{"compound": "wolframite-type MgMoO4", "space_group": "P2/c", "method": "GGA-PBEsol", "volume [Å³ per atom]": 10.9, "experiment": "MgMoO4 (C2/m): volume = 13.23 Å³/atom (293 K, diffraction)"}